Computed values

- zinc-blende AlAs, -3.6% uniaxial strain along [110]: AM05 mean electron effective mass 0.32 electron masses [experimental value: unstrained AlAs (F-43m): electron mass = 0.34 m_e (300 K, density-of-states, per valley)]
- GaAlN2 (space group P3m1), +2.4% biaxial strain in the (0001) plane: optB88-vdW mean electron effective mass 0.21 electron masses
- antifluorite K2Se (space group Fm-3m): PW91 mean electron effective mass 0.32 electron masses
- CaMg2Sb2 (space group P-3m1): mBJ mean electron effective mass 0.34 electron masses
- ordered Sn0.5Ge0.5O2 (space group Cmmm): PBEsol mean electron effective mass 0.19 electron masses
- B8P7N (space group P3m1): GFN1-xTB (tight binding) (remark: doubtful) mean electron effective mass 1.32 electron masses
- ScAgSe2 (space group P-3m1), +1.5% biaxial strain in the (0001) plane, other dimensions held: rev-vdW-DF2 mean electron effective mass 0.62 electron masses
- delafossite LaCuO2: PBEsol mean electron effective mass 0.74 electron masses
- GaBP2 (space group R3m): PBEsol mean electron effective mass 0.31 electron masses
- AlBN2 (space group R3m), +3% biaxial strain in the (0001) plane, other dimensions held: MS2 mean electron effective mass 0.41 electron masses
- ordered In0.5Ga0.5P (space group P3m1), on the lattice of InAlP2: LDA mean electron effective mass 0.08 electron masses [experimental value: In0.5Ga0.5P (alloy, F-43m): electron mass = 0.092 m_e (film, optically detected cyclotron resonance)]
- c-BN, -1% biaxial strain in the (111) plane: non-SCC DFTB (tight binding) mean electron effective mass 0.50 electron masses
- rock-salt AgCl (space group Fm-3m), at 6 GPa: GFN1-xTB (tight binding) mean electron effective mass 0.64 electron masses [experimental value: AgCl (Fm-3m) at ambient pressure: electron mass = 0.43 m_e (polaron mass, cyclotron resonance)]
- AlBAs2 (space group P3m1): PBE (remark: doubtful: the gap is so narrow that the bands may be inverted) mean electron effective mass 0.11 electron masses
- Sr2CaNSb (space group P4/mmm): LAK mean electron effective mass 0.16 electron masses
- SrMg2N2 (space group P-3m1), on the lattice of CaMg2N2: r2SCAN mean electron effective mass 0.50 electron masses